Simulation summary

DD-r2SCANH gives zinc blende aluminium nitride (+1.12% shear, axes [110] and [001]) a theoretical smallest direct gap of 6.429 eV. In the lab, AlN (F-43m) shows a smallest direct gap of 5.93 eV (film, spectroscopic ellipsometry).

SG4 gives calcium gold silicide (Ca<sub>2</sub>Au<sub>3</sub>Si) (space group R-3m) a volume of 19.6 Å³/atom.